Computed values

Crystal, Symmetry, Case, Theory, Remark, Formation energy [eV/atom], experiment
LiBiHfTiO6, F-43m, -, GGA-PBEsol, -, -2.5, -
calcium nitride hydride, P-3m1, -, SevenNet-0+D3(BJ) (machine-learned potential), -, -0.9, -
In2AlN3, P3m1, -, PET-OMAD-S (machine-learned potential), -, -0.4, -
SnZrTi2O8, Pmm2, -, SevenNet-0 (machine-learned potential), -, -2.7, -
Ge2GaSb3Se8, C222, -, MACE-MPA-0 (machine-learned potential), -, -0.2, -
neodymium chromite, Pm-3m, -, GGA-PBEsol, not the ground state, -2.7, -
InB3N4, Imm2, -, PET-MAD-S 1.6 (machine-learned potential), doubtful: it includes the strain energy of another functional's geometry, -0.2, -
Cs4SnPbCl12, P4/mmm, -, PET-MAD-S 1.6 (machine-learned potential), -, -1.7, -
β-Si3N4, P63/m, started as P63/m, PET-MAD-S 1.6+D3(BJ) (machine-learned potential), -, -1.4, "formation enthalpy = -828 kJ/mol (powder, 298.15 K, fluorine combustion calorimetry)"
HfZrS4, P-1, -, rev-vdW-DF2, doubtful: it relaxed to a cell whose proportions differ from the given one's by over 8%, -1.7, -
V3Ti2Ge3, P63/mcm, -, PET-OMat-S (machine-learned potential), -, -0.4, -
Ba2BiTaO6, I4/m, -, GGA-PBE, doubtful: it includes the strain energy of another functional's geometry, -2.6, -
LiNO2, Imm2, -, PBEsol+D3(BJ), doubtful: it includes the strain energy of another functional's geometry, -1.0, LiNO2 (phase not stated): formation enthalpy = -372.4 kJ/mol (298 K)
SbNbO4, P21/c, -, GGA-PBE, doubtful: it includes the strain energy of another functional's geometry, -2.0, -
Cu2F3, R-3c, -, SevenNet-l3i5 (machine-learned potential), -, -1.4, -
FeCoPtNi, Pmmm, -, vdW-DF-C09, doubtful: it includes the strain energy of another functional's geometry, -0.1, -
Zr2SbAs3S12, Pm, -, PET-MAD-S 1.6 (machine-learned potential), -, -0.6, -
BST50, Pmm2, -, GGA-PBE, -, -3.1, -
B2Al3AsSb4, Imm2, -, MACE-MPA-0 (machine-learned potential), -, 0.1, -
Cu2Sb2Se5, P-3m1, -, PBE+D3(BJ), -, -0.1, -
Ta3Re7, P3m1, -, AM05, doubtful: it includes the strain energy of another functional's geometry, 0.1, -
Sn2Si3, Imm2, -, r²SCAN, -, 0.2, -
In4AlAs5, R3m, -, DFT-LDA, -, -0.3, -
Mn6AgZnN2, P4/mmm, -, DFT-LDA, -, -0.3, -